Simulation summary

Task: estimate the PET-MAD-S 1.6 (machine-learned potential) result for orthorhombic Y₄AsBiSb₂ (space group Cmmm, #65).
Answer: heat of formation -1.4 eV/atom

Task: estimate the PBE0+SOC result for tetragonal RbIn₄I₅ (space group I4/m, #87) (+0.75% biaxial strain in the (001) plane).
Answer: calculated energy band gap 3.0 eV

Q: What does r2SCAN give for tetragonal Ti₄TaPd₃ (space group P4/mmm, #123)?
A: The density of states within about 0.2 eV of the Fermi energy is 1.073 states/eV per atom.

Task: estimate the r2SCAN result for monoclinic Mg₃Zn₃GeO₈ (space group C2/m, #12).
Answer: ε(0) 12

Q: What does HISS+SOC give for tetragonal K₄TeSe (space group P4/mmm, #123)?
A: The calculated direct band gap is 2.912 eV, the G_VRH is 8.13 GPa, the Hill Young's modulus E_H is 20.78 GPa, the elastic stiffness c11 is 26.06 GPa, the elastic stiffness c12 is 10.76 GPa and the elastic stiffness c13 is 9.71 GPa.

Q: What does HSE06 give for tetragonal KAgC₂ (space group P4/mmm, #123) (-2.25% biaxial strain in the (110) plane)?
A: The wavenumber of the lowest-lying optical phonon at the Brillouin zone centre (negative if imaginary) is 66.94 cm⁻¹.

Task: estimate the PBEsol result for orthorhombic Be₂Mg₂STe₃ (space group Pmm2, #25) (remark: without LO-TO splitting).
Answer: maximum zone-center phonon frequency (no LO-TO splitting) 500 cm⁻¹

Q: What does LAK give for tetragonal ScAsS (space group P4/nmm, #129) (remark: doubtful: it includes the strain energy of another functional's geometry)?
A: The heat of formation is -1.4 eV/atom.

Q: What does r2SCAN give for rhombohedral Li₄BaSb₂ (space group R-3m, #166)?
A: The hole effective mass (harmonic mean over directions) is 0.362 m₀.

Task: estimate the r2SCAN+SOC result for orthorhombic YScPdPt (space group Amm2, #38).
Answer: heat of formation -1.1 eV/atom

Q: What does PET-OMat-S (machine-learned potential) give for orthorhombic BAl₃P₃Sb (space group Amm2, #38)?
A: The wavenumber of the lowest-lying optical phonon at the Brillouin zone centre (negative if imaginary) is 85.05 cm⁻¹.

Task: estimate the r2SCAN result for NiCu4 (space group I4/m) (remark: without LO-TO splitting).
Answer: maximum zone-center phonon frequency (no LO-TO splitting) 246 cm⁻¹

Task: estimate the PBEsol result for orthorhombic V₂WGe₂Si₄ (space group C222, #21).
Answer: B_0 188 GPa

Q: What does AM05 give for In4Ga2P3As3 (space group P3m1)?
A: The volume per atom is 25 Å^3/atom.

Task: estimate the revTPSS result for hexagonal Zr₂In (space group P6₃/mmc, #194).
Answer: density of states within about 0.4 eV of the Fermi energy 1.049 states/eV per atom

Task: estimate the HSE06 result for hexagonal Ti₂HfC (space group P6₃/mmc, #194).
Answer: calculated energy band gap 0.0 eV

Q: What does r2SCAN give for NiCu (space group I41/amd)?
A: The room-temperature resistivity is 7 μΩ-cm.

Task: estimate the HSE06 result for trigonal LaScPt₂Ge₂ (space group P-3m1, #164) (remark: without LO-TO splitting).
Answer: maximum zone-center phonon frequency (no LO-TO splitting) 247 cm⁻¹

Q: What does PBEsol give for R-Nb2O5 (space group C2/m) (+5.4% shear strain between [010] and [001])?
A: The ε(0) is 25.
When unstrained Nb2O5 (amorphous) is measured, the static permittivity is 40.

Q: What does HSE06 give for BN (space group F-43m)?
A: The calculated direct band gap is 10.58 eV.
When BN (hexagonal (layered), P63/mmc) is measured, the smallest direct gap is 6.42 eV (film, 300 K, photocurrent excitation spectroscopy).

Q: What does PBEsol give for tetragonal Hf₂Ru (space group P4/mmm, #123)?
A: The volume per atom is 18 Å^3/atom.

Q: What does HSE06 give for tetragonal CaLa₂InN (space group P4/mmm, #123)?
A: The wavenumber of the lowest-lying optical phonon at the Brillouin zone centre (negative if imaginary) is 49.13 cm⁻¹.

Task: estimate the PET-MAD-S 1.6 (machine-learned potential) result for tetragonal AuGaS₂ (space group I-42d, #122) (remark: without LO-TO splitting).
Answer: maximum zone-center phonon frequency (no LO-TO splitting) 353 cm⁻¹

Q: What does HSE06 give for rhombohedral Pb₂MgSnTe₄ (space group R3m, #160) (+2% biaxial strain in the (11-20) plane, other dimensions held) (remark: without LO-TO splitting)?
A: The maximum zone-center phonon frequency (no LO-TO splitting) is 194 cm⁻¹.

Q: What does LDA give for orthorhombic Pb₄CGe₃ (space group Amm2, #38) (remark: doubtful)?
A: The density of states within about 0.2 eV of the Fermi energy is 0.358 states/eV per atom.

Q: What does LDA give for cubic zirconium monogermanide (space group F-43m, #216)?
A: The heat of formation is 0.3 eV/atom.

Task: estimate the LDA result for cinnabar (mercury sulfide).
Answer: calculated direct band gap 0.973 eV
When HgS (P3221) is measured, the band gap is 2.1 eV (cinnabar (alpha), direct).

Q: What does PBEsol give for Mg6HgO7 (space group Immm)?
A: The calculated direct band gap is 1.778 eV.

Q: What does QSGW give for orthorhombic Al₃BP₄ (space group Pmm2, #25)?
A: The calculated direct band gap is 1.986 eV.

Task: estimate the r2SCAN result for rhombohedral RbBiSeTe (space group R3m, #160).
Answer: calculated energy band gap 1.5 eV

Q: What does PET-OMat-S (machine-learned potential) give for rhombohedral SnCd₃SSe₃ (space group R3m, #160)?
A: The heat of formation is -0.5 eV/atom.

Q: What does PBEsol give for tetragonal Al₄NP₂Sb (space group P-4m2, #115)?
A: The wavenumber of the lowest-lying optical phonon at the Brillouin zone centre (negative if imaginary) is 58.04 cm⁻¹.